First-principles data

Compound, Space group, Case, Functional, Net moment [μB/atom], observed
tetragonal TiCuZn, "P4mm, No. 99", fixed TiRhZn cell, HISS, 0.4, -
Co4N, Pm-3m, +1.5% biaxial strain in the (111) plane, PBEsol, 1.2, -
L12 MnPt3, Pm-3m, +0.8% biaxial strain in the (110) plane, PBEsol, 1.1, unstrained MnPt3 (Pm-3m): saturation moment per atom 1.01 μB
monoclinic CoPt7Ge2, "Cm, No. 8", -, r2SCAN, 0.2, -